First-principles data

1. MgHg3SSe2Te [Cm], +2.4% biaxial strain in the (100) plane, other dimensions held: mBJ calculated smallest direct gap 0.807 eV
2. Ag2P2O7 [C2/m, no. 12], +3.38% shear strain between [001] and [010]: SCAN+rVV10 (remark: doubtful: the gap is so narrow that the bands may be crossed or inverted) calculated smallest direct gap 0.221 eV
3. La2Se3 (lanthanum(III) selenide) [P2_1/m, no. 11]: HSE calculated smallest direct gap 2.233 eV [experiment: La2Se3 (I-43d): band gap 2.3 eV]
4. BeCd3Se4 [I-42m, no. 121]: mBJ calculated smallest direct gap 2.310 eV
5. CaMg2CdO4 [Cmmm, no. 65], +3% biaxial strain in the (001) plane, other dimensions held: TASK calculated smallest direct gap 4.444 eV
6. Al2BAs3 [I-4m2, no. 119]: HSE calculated smallest direct gap 1.640 eV
7. ordered Mg0.75Cd0.25Te [P-43m, no. 215], -1% uniaxial strain along [111]: DD-r2SCANH calculated smallest direct gap 3.154 eV [experiment: Mg0.75Cd0.25Te (alloy, F-43m): band gap 2.8 eV (film)]
8. sinoite (disilicon dinitride oxide), -3% biaxial strain in the (010) plane: B3PW91 calculated smallest direct gap 7.528 eV
9. ordered Cd0.25Zn0.75Te [R3m, no. 160]: PBE0 calculated smallest direct gap 2.573 eV
10. InAlPAs [P3m1, no. 156]: DSH calculated smallest direct gap 2.120 eV
11. ScAl5N6 [P3m1, no. 156], +3% biaxial strain in the (0001) plane: HSE calculated smallest direct gap 4.389 eV
12. MgZn2O3 [I4/mmm, no. 139]: HSE calculated smallest direct gap 4.434 eV [experiment: MgZn2O3 (alloy, P63mc): band gap 3.99 eV (film, optical transmission)]
13. CdZn3Se3Te [R3m, no. 160]: GW (G0W0 from r2SCAN) calculated smallest direct gap 1.706 eV
14. BiSCl (bismuth sulfochloride) [P3m1, no. 156]: HSEsol calculated smallest direct gap 2.208 eV [experiment: BiSCl (Pnma): band gap 1.89 eV (experimental value quoted from Springer Materials)]
15. Ga3Al4As7 [R3m, no. 160]: HISS+SOC calculated smallest direct gap 2.124 eV
16. MgAgGaSe3 [Cm]: TM calculated smallest direct gap 0.578 eV
17. H6O2ICl [R3m, no. 160], -3% biaxial strain in the (0001) plane: rVV10 calculated smallest direct gap 4.003 eV
18. HfZr2SiO8 [I-42m, no. 121], at 15 GPa: HSE calculated smallest direct gap 6.343 eV
19. Mg2LiTlSe4 [Cm, no. 8]: RS-DDH calculated smallest direct gap 1.642 eV
20. gamma-copper(I) bromide [F-43m, no. 216]: GGA-PBEsol calculated smallest direct gap 0.441 eV [experiment: band gap 2.94 eV (cubic, 300 K, direct)]
21. Ge3Si2C3 [Fmm2, no. 42]: HSE calculated smallest direct gap 1.037 eV
22. Mg3CdO2S2 [C2, no. 5]: r2SCAN+rVV10 calculated smallest direct gap 2.450 eV
23. NaBiHf2O6 [Imm2, no. 44], -2% uniaxial strain along [001]: GGA-PBEsol calculated smallest direct gap 3.196 eV
24. PbSnSSe [P2/m], +0.8% biaxial strain in the (010) plane: HSEsol+SOC calculated smallest direct gap 0.223 eV, strain energy 1.921 meV per atom, mean in-plane stress σ∥ (positive = tensile) 1.308 GPa
25. K5CuSb2 [R-3m]: DFT-LDA calculated smallest direct gap 0.781 eV
26. Mg5Se2Te3 [I-4m2], +1.6% uniaxial strain along [001], other dimensions held: r2SCAN+SOC calculated smallest direct gap 2.498 eV
27. WO3 [Pbcn], -1% uniaxial strain along [100]: r²SCAN calculated smallest direct gap 1.942 eV [experiment: unstrained WO3 (P21/c): smallest direct gap 3.5 eV (direct optical gap, photoelectrochemical)]
28. titanium dioxide-II [Pbcn, no. 60]: rev-vdW-DF2+U calculated smallest direct gap 3.043 eV [experiment: TiO2 (anatase, I41/amd): smallest direct gap 3.5 eV]
29. Tl3TeBr [C2/m, no. 12], -1.5% biaxial strain in the (100) plane: r²SCAN calculated smallest direct gap 1.172 eV
30. changchengite (IrBiS): DFT-LDA calculated smallest direct gap 1.124 eV
31. KAgTe [P-6m2]: r2SCAN+SOC calculated smallest direct gap 0.737 eV
32. GaAlB2P4 [Amm2, no. 38], -2% biaxial strain in the (001) plane: revM06 calculated smallest direct gap 2.747 eV, strain energy 9.666 meV per atom, mean in-plane stress σ∥ (positive = tensile) -4.924 GPa